Calculated properties

[HSE06 hybrid DFT] Au2CdGeSe2S2 (P1, No. 1): density = 6.382 g/cm³, mean distance to the nearest neighbour = 2.335 Å, lattice constant a = 6.364 Å, lattice constant b = 6.379 Å, lattice constant c = 6.801 Å, mean distance from the Au site to its 4 nearest neighbours = 2.795 Å
[r2SCAN meta-GGA] KInS (Cmcm) (remark: without LO-TO splitting): top optical phonon = 270 cm-1
[DFT (PBEsol)] Cd4S3Te (Pmn21): energy of formation = -0.56 eV/atom
[DFT (PBEsol)] Cd5SnS4Se2 (P-3m1, No. 164): bulk modulus = 75 GPa
[DFT (PBEsol)] YInO3 (Pnma, No. 62), [001], [010] shear strain component = +0.75% (remark: without LO-TO splitting): top optical phonon = 613 cm-1; vs expt.: unstrained YInO3 (P63cm): highest zone-centre phonon 611 cm⁻¹ (powder, 295 K, Raman)
[MS0] ScVO4 (Cmcm, No. 63): volume = 13.3 Å³/atom; vs expt.: ScVO4 (I41/amd): volume 11.79 Å³/atom (296 K, diffraction)
[MACE-MPA-0 (machine-learned potential)] monoclinic HfO2: volume = 11.8 Å³/atom; vs expt.: volume 11.53 Å³/atom (diffraction)
[vdW-DF-cx] 2H-WTe2, uniaxial strain ε = -1.6% along [0001] (remark: without LO-TO splitting): top optical phonon = 247 cm-1
[DFT-LDA] TiRu2Sn (Fm-3m, No. 225), same cell size and shape as ZrRu2Sn: lowest optical phonon at the zone centre (negative if imaginary) = 167.8 cm⁻¹
[HSE06 hybrid DFT] FrBiF6 (R-3, No. 148): volume = 21.6 Å³/atom
[r²SCAN+rVV10] Ga2Ge2TeS (P2/m, No. 10) (remark: doubtful): mean electron mass = 0.14 m_e
[DFT (PBEsol)] LiInSe2 (R-3m, No. 166): energy of formation = -0.81 eV/atom